Calculated properties

With PBEsol, we obtain for the (11-20) facet of wurtzite SnC (slab thickness 7.1 Å, H-passivated) a computed E$_{g}$^dir of 2.570 eV.

Calculations on the (0 1 0) facet of In$_{3}$PSb$_{2}$ (Imm2, no. 44) (t$_{film}$ = 20.1 Å) with PBE yield a computed E$_{g}$^dir of 0.223 eV.

Calculations on the (1 0 0) facet of stishovite (SiO$_{2}$) (t$_{film}$ = 4.2 Å) with HSE06@PBE yield a computed E$_{g}$^dir of 6.659 eV. Experimentally, bulk SiO2 (P42/mnm) has an optical gap of 8.75 eV (single crystal, 290 K, optical absorption threshold).

With HSE06@PBE, we obtain for the (11-20) facet of CaFI (P6$_{3}$/mmc, no. 194) (t$_{film}$ = 11.0 Å) a computed E$_{g}$^dir of 4.722 eV.

With HSE06@PBE, we obtain for the (001) surface of AgP2 (P21/c) (14.2 Å film) (remark: doubtful: the step to a band edge, which was taken from another method's bands, may not hold here) a computed E$_{g}$^dir of 0.677 eV.

With HSE06@PBE, we obtain for a freestanding sheet of MoSeTe (P-3m1, no. 164) (N = 4 layers) a computed E$_{g}$^dir of 1.836 eV.

Calculations on ordered AlP$_{0.5}$As$_{0.5}$ (R3m, no. 160) with HSE06@PBE yield a computed E$_{g}$^dir of 2.877 eV.

With LDA, we obtain for the (001) surface of SnGe2O6 (C2/c) (5.3 Å film) a computed E$_{g}$^dir of 1.339 eV.